When ordered HgSe0.5Te0.5 (R3m) is calculated with DFT-LDA, the mean atomic volume is 30.6 A^3/atom. When KLiTa2O6 (R3) (+3% [0001] uniaxial strain) is calculated with HSE06@PBE, the theoretical band gap is 4.65 eV. When AcH2 (Fm-3m) (-1.5% [111] uniaxial strain) is calculated with LDA+SOC, the near-Fermi-level density of states (DOS, window half-width ≈ 0.2 eV) is 0.300 states/eV per atom, the Fermi-surface average of v_F is 5.663 10⁵ m/s, the E_strained − E_unstrained is 1.274 meV atom⁻¹ and the uniaxial stress (tension positive) is -1.658 GPa. We ran HSE06@PBE on a two-dimensional crystal of ordered In0.375Ga0.625Se (in-plane strain: +2%, biaxial) and found that its ionization potential is 6.15 eV. When CrBO3 (R-3c) is calculated with DFT-LDA, the net magnetization is 0.00 μB/atom. When Hf4SSe7 (Cm) is calculated with PBE+D3(BJ), the theoretical band gap is 0.29 eV. Experimentally, Ge (Fd-3m) has a volume of 22.64 Å³/atom (298 K, diffraction). We ran SevenNet-l3i5 (machine-learned potential) on diamond-cubic Ge and found that its mean atomic volume is 23.8 A^3/atom. As measured, CuRhO2 (R-3m) has a volume of 11.71 Å³/atom (diffraction). We ran PET-MAD-S 1.6 (machine-learned potential) on 3R-CuRhO2 and found that its mean atomic volume is 11.7 A^3/atom. We ran DFT (PBE) on HfV3Si8 (Amm2) (+0.75% uniaxial strain along [001]) and found that its near-Fermi-level density of states (DOS, window half-width ≈ 0.4 eV) is 0.541 states/eV per atom. When RbLiTa2O6 (Pmm2) is calculated with SevenNet-0 (machine-learned potential), the formation enthalpy is -2.64 eV atom⁻¹. When Fe2Co3Ni3 (P4mm) is calculated with PET-OMat-S (machine-learned potential), the bulk modulus B_0 is 171 GPa. We ran DFT (PBE) on ScZnInO4 (R3m) and found that its mean atomic volume is 13.1 A^3/atom. We ran SCAN on Ta5NbN6 (Cm) (at 20 GPa) and found that its near-Fermi-level density of states (DOS, window half-width ≈ 0.4 eV) is 0.095 states/eV per atom. When LaAlO3 (I4/mcm) (shear strain of +4.5% between the [110] and [001] directions) is calculated with PW91 (remark: doubtful), the directional harmonic mean hole mass ⟨1/m_h*⟩⁻¹ is 1.006 m0. When ordered SrGa1.5Al2.5 (P2) (P = 4 GPa) is calculated with PBE+D3(BJ), the near-Fermi-level density of states (DOS, window half-width ≈ 0.2 eV) is 0.223 states/eV per atom. We ran DFT (PBEsol) on CdCoO2 (Cmmm) (remark: doubtful) and found that its near-Fermi-level density of states (DOS, window half-width ≈ 0.4 eV) is 0.848 states/eV per atom.